Q: What does mTASK give for the barium tin oxide BaSnO₃ (space group R3̄c)?
A: The calculated smallest direct gap is 2.443 eV.
In experiments on BaSnO3 (cubic perovskite, Pm-3m), the smallest direct gap is 3.1 eV (single crystal, optical transmission).

Task: estimate the DFT-PBEsol result for the Co-Ni-Sn compound CoNiSn₄ (space group P4/mmm).
Answer: formation energy -0.2 eV per atom

Q: What does DFT-r2SCAN give for BeCdGe2P4 (space group I-4)?
A: The density is 4.077 g/cm³, the mean distance to the nearest neighbour is 2.285 Å, the lattice constant a is 5.444 Å, the lattice constant c is 10.74 Å, the mean distance from Cd to its 4 nearest neighbours is 2.505 Å and the mean distance from Be to its 4 nearest neighbours is 2.219 Å.

Task: estimate the HSE06+D3(BJ) result for TiMoS4 (space group R3m).
Answer: calculated band gap 0.0 eV

Task: estimate the MACE-MPA-0 (machine-learned potential) result for K₂GeMoN₄ (space group I4̄).
Answer: shear modulus (Hill average) 18.28 GPa, Young's modulus (Hill average) 49.15 GPa, elastic constant C11 98.96 GPa, elastic constant C12 21.75 GPa, elastic constant C13 43.61 GPa and elastic constant C33 61.33 GPa

Q: What does DFT-HSE06 give for layered hexagonal MgMoN₂?
A: The calculated band gap is 1.3 eV.

Q: What does DFT-r2SCAN give for TaV₂SiC₄ (space group P3m1)?
A: The lattice constant a is 3.188 Å, the lattice constant c is 10.68 Å, the density is 6.339 g/cm³, the mean distance to the nearest neighbour is 1.947 Å, the shortest distance from C to its first shell of neighbours is 1.915 Å and the longest distance from C to its first shell of neighbours is 2.061 Å.

Task: estimate the r2SCAN+rVV10 result for OsAu5 (space group Cmmm).
Answer: formation energy 0.5 eV per atom

Task: estimate the HSE12s result for TaCr₂SiC₄ (space group P3m1) (at 4.5 GPa) (remark: doubtful).
Answer: volume 12 Å³ per atom

Q: What does DFT-r2SCAN give for InPO4 (space group Cmmm)?
A: The volume is 10 Å³ per atom.
Experimentally, InPO4 (Cmcm) has a volume of 11.75 Å³/atom (diffraction).

Task: estimate the DFT-r2SCAN result for the copper nickel oxide CuNiO₂ (space group C2/m) (-1% biaxial strain parallel to (001)) (remark: doubtful).
Answer: longest distance from Cu to its first shell of neighbours 1.961 Å and strain normal to the (001) plane 0.837 %

Task: estimate the GFN1-xTB (tight binding) result for Si₃C (space group Pmn2₁).
Answer: volume 16 Å³ per atom